Compound & Symmetry & Theory & Cell volume per atom [Å³/atom] & lab value \\
\hline
Sc3MgCo2 & P4/mmm & r2SCAN & 18.4 & - \\
Co5Ga3Ge2 & Cmcm & r2SCAN & 12.9 & - \\
Y4Sb2PTe & P2/m & r2SCAN+rVV10 & 27.6 & - \\
SrPtSb & P-6m2 & r2SCAN+rVV10 & 26.6 & - \\
ZrCo3Ge2 & C2/m & r2SCAN & 13.9 & - \\
MgFe5Rh6 & Immm & r2SCAN & 13.6 & - \\
AgAl5Te8 & F-43m & r2SCAN+rVV10 & 27.9 & - \\
SrIn2Al2 & I4/mmm & r2SCAN & 25.4 & - \\
Tl3U3NpS8 & R-3m & r2SCAN+rVV10 & 28.4 & - \\
Fe3Rh12Zn & P4/mmm & r2SCAN & 13.5 & - \\
MnIn5I7 & Cm & r2SCAN+U+rVV10 & 42.0 & - \\
Ba6Au3Br2 & C2/m & r2SCAN & 42.3 & - \\
YbAc2Mg & Fm-3m & r2SCAN & 37.2 & - \\
Ba2NiIrSi2 & P-4m2 & r2SCAN+rVV10 & 26.7 & - \\
Rh4Zn2InSn & P4/mmm & r2SCAN & 14.9 & - \\
CuIrS2 & P1 & r2SCAN & 16.7 & - \\
V3Mn & Pm-3n & r2SCAN & 13.1 & - \\
CaPdCuP2 & I-4m2 & r2SCAN & 16.1 & - \\
Ta2CoIr5 & Amm2 & r2SCAN & 14.5 & - \\
Ba2CaIn2O6 & I4/mmm & r2SCAN & 16.0 & - \\
CdMnH2Cl8 & C2/m & r2SCAN+U+rVV10 & 21.8 & - \\
potassium metaantimonate & Fd-3m & r2SCAN & 14.4 & KSbO3 (R-3): volume = 15.11 Å³/atom (diffraction) \\
Pb2Mn(HF2)F8 & P-1 & r2SCAN+U & 12.4 & - \\
Au2PdGa & P4/mmm & r2SCAN & 16.2 & - \\